With PBE, we obtain for NaLiNi₂O₄ (C2/m) (biaxial ε∥ = +2%, (001) plane) (remark: doubtful) a c of 5.275 Å.
With PBE, we obtain for B1 strontium monosulfide a Poisson's ratio (Voigt–Reuss–Hill average) of 0.229, a longitudinal wave velocity of the polycrystalline aggregate of 5.072 km s⁻¹, a vt (polycrystal) of 3.007 km s⁻¹ and a Debye temperature ΘD from the average sound velocity of 327.0 K.
With PBE, we obtain for Si₃CGe₂ (Imm2) ((001)-plane biaxial strain: +4.5%, cell clamped out of plane) a density of states within about 0.2 eV of the Fermi energy of 0.079 states/eV per atom.
With LDA, we obtain for a sheet of SnSe an E_vac − E_CBM of 3.77 eV.
Calculations on NbTi₂MoS₈ (P6̄m2) ([112̄0] axis strained uniaxially by -1.6%) with PBE+D3(BJ) yield a c of 23.60 Å, a crystal density of 4.181 g/cm3, a mean nearest-neighbour distance of 2.418 Å, a shortest bond length from Nb to its first coordination sphere of 2.449 Å, a longest Nb bond length in the first coordination shell of 2.460 Å and a strain averaged over the two transverse directions of 0.429 %.
With optB88-vdW, we obtain for Co3Cu3Sn2 (R-3m) a calculated energy band gap of 0.00 eV.
With PET-MAD-S 1.6 (machine-learned potential), we obtain for CuAlW₂O₈ (C2/c) a V/N of 10.4 Å³/atom.
With r2SCAN, we obtain for NaScW2O8 (I-4) an effective mass of electrons of 2.18 mₑ.
With PBEsol, we obtain for tin(II) oxide (Fm3̄m) a V/N of 16.0 Å³/atom. In the lab, SnO (P4/nmm) shows a volume of 18.13 Å³/atom (296 K, diffraction).
With optB86b-vdW, we obtain for LiHg₆Cd (P4/mmm) a ΔHf of -0.10 eV/atom.
Calculations on ordered ZrGa₁.₅Al₁.₅ (I4̄m2) ((001)-plane biaxial strain: +1.6%, cell clamped out of plane) with r2SCAN yield a density of states within about 0.2 eV of the Fermi energy of 0.258 states/eV per atom.
With HSE06, we obtain for Ca₂TiFeO₆ (P4/mmm) a maximum spin magnetic moment on a single atom of 3.350 μB.